DFT results

VNbCP [P-6m2]; PET-MAD-S 1.6 (machine-learned potential); bulk modulus B 222 GPa
InGa2Al2P5 [R3m], -3% equibiaxial strain in (11-20); GFN1-xTB (tight binding); cell volume per atom 21.8 A^3/atom
W3MoSe5Te3 [Pm]; MACE-MPA-0+D3(BJ) (machine-learned potential); arithmetic mean of the Voigt and Reuss shear moduli 33.52 GPa; aggregate Young's modulus Y (VRH) 85.55 GPa; Voigt-Reuss-Hill Poisson ratio ν_VRH 0.276
InCuO [Aem2]; GGA-PBE; E_f -0.45 eV/atom
ZnIn2O4 [Pnma]; MACE-MPA-0 (machine-learned potential); cell volume per atom 13.6 A^3/atom
YMn16Ga12 [I-43m]; GGA-PBE; net spin moment 1.69 Bohr magnetons per atom
Mg2HgSeTe2 [P3m1], lattice parameters set to Cd2HgSeTe2 values; GGA-PBEsol; lowest ω_opt(Γ) (< 0 if imaginary) 25.13 cm⁻¹
Ca3Mn2Al7 [R-3m]; GGA-PBE; maximum local spin moment 3.020 Bohr magnetons
Sr2ZrRuO6 [P4/mmm]; GGA-PBE (remark: doubtful); E_f -2.52 eV/atom
Sc2Se2Te, two-dimensional (2D) nanosheet; HSE06 hybrid DFT; computed lowest direct band-gap energy E_dir 1.843 eV
Co2Ni5 [Immm]; PET-OMat-S (machine-learned potential); bulk modulus B 191 GPa
monoclinic ZrO2, under uniaxial strain of +2% in the [001] direction, other dimensions fixed; HSE06@PBE; computed lowest direct band-gap energy E_dir 5.644 eV; vs experimental value: unstrained ZrO2 (monoclinic, P21/c): smallest direct gap 5.3 eV (electron energy loss spectroscopy)
tetragonal MgH2; LAK; cell volume per atom 10.1 A^3/atom; vs experimental value: volume 10.27 Å³/atom (diffraction)
BiI3 [P-31m]; r²SCAN+rVV10; computed band gap 2.56 eV; vs experimental value: BiI3 (R-3): band gap 1.73 eV
Hf3ZrC3As [Pmmm]; DFT-LDA (remark: doubtful: it includes the strain energy of another functional's geometry); E_f -0.85 eV/atom
HfTiO4 [C2/m]; GGA-PBE; cell volume per atom 13.0 A^3/atom